{"formula": "HoNi3B2", "sg": "P6/mmm", "xc": "DFT-PBEsol", "remark": "not the ground state", "spin polarization around the Fermi energy [%]": -61.05, "largest local spin magnetic moment μ_spin [Bohr magnetons]": 3.686}
{"formula": "monoclinic C₆H₈Br₂N₂Ni", "sg": "No. 13", "xc": "SOGGA", "electron band mass [m0]": 1.96}
{"formula": "stibivanite (Sb₂VO₅)", "sg": "No. 15", "case": "ferromagnetic (001) sheets with alternating magnetization", "xc": "DFT (r2SCAN)", "largest local spin magnetic moment μ_spin [Bohr magnetons]": 0.997, "energy relative to the ferromagnetically initialized configuration [meV per V atom]": -6.98}
{"formula": "cubic SnSrO₃", "case": "(111) plane strained biaxially by +3%", "xc": "LDA (VWN)", "computed bandgap [eV]": 0.69, "observed": "unstrained SnSrO3 (Pnma): band gap 3.88 eV (powder, optical absorption edge)"}
{"formula": "monoclinic HgN₆", "sg": "No. 14", "case": "ε_biax = +1.5% in the (100) plane, all other strains zero", "xc": "HSE06+D3(BJ)", "computed bandgap [eV]": 3.67}
{"formula": "orthorhombic NiPd₂Fe₃", "sg": "No. 74", "case": "(001) plane strained biaxially by +0.8%", "xc": "DFT-PBEsol", "net magnetization [μB/atom]": 1.62}
{"formula": "hexagonal Fe₆PtMn", "sg": "No. 187", "xc": "DFT-PBEsol", "remark": "doubtful", "computed bandgap [eV]": 0.00}
{"formula": "cubic BeO", "sg": "No. 225", "xc": "DFT (LDA)", "volume per atom [Å^3/atom]": 5.8, "observed": "BeO (P63mc): volume 6.90 Å³/atom (diffraction)"}
{"formula": "Ca2AuGe2", "sg": "C2/m", "xc": "BEEF-vdW", "remark": "doubtful: it includes the strain energy of another functional's geometry", "enthalpy of formation [eV/atom]": -0.64}
{"formula": "TaFe6Ga", "sg": "P4/mmm", "xc": "SCAN+rVV10", "mean density of states in a window of roughly ±0.2 eV centred on EF [states/eV per atom]": 0.399, "spin polarization around the Fermi energy [%]": -57.30, "largest local spin magnetic moment μ_spin [Bohr magnetons]": 2.338}
{"formula": "cubic AlFe₄Hf", "sg": "No. 216", "case": "tetrahedral magnetic structure", "xc": "DFT (LDA)", "net magnetization [μB/atom]": 0.00}
{"formula": "trigonal Nb₁₀Si₆C", "sg": "No. 162", "xc": "PET-OMat-S (machine-learned potential)", "elastic constant C44 [GPa]": 94.53, "Poisson's ratio (Hill)": 0.262, "polycrystalline P-wave velocity [km/s]": 6.870, "vt (polycrystal) [km/s]": 3.901, "Debye temperature (elastic) [K]": 516.6}
{"formula": "Pb3Sn2MgS6", "sg": "C2/m", "xc": "hybrid DFT (HSE06)", "enthalpy of formation [eV/atom]": -0.64}
{"formula": "rhombohedral Ga₄InN₂As₃", "sg": "No. 160", "xc": "revTPSS", "remark": "doubtful: it includes the strain energy of another functional's geometry", "enthalpy of formation [eV/atom]": 0.03}
{"formula": "TlCuSe", "sg": "P4/nmm", "xc": "rev-vdW-DF2", "remark": "without LO-TO splitting", "maximum zone-center phonon frequency (no LO-TO splitting) [cm-1]": 157}
{"formula": "HgInTeI", "sg": "P3m1", "xc": "optB88-vdW", "computed direct gap Eg,dir [eV]": 0.671}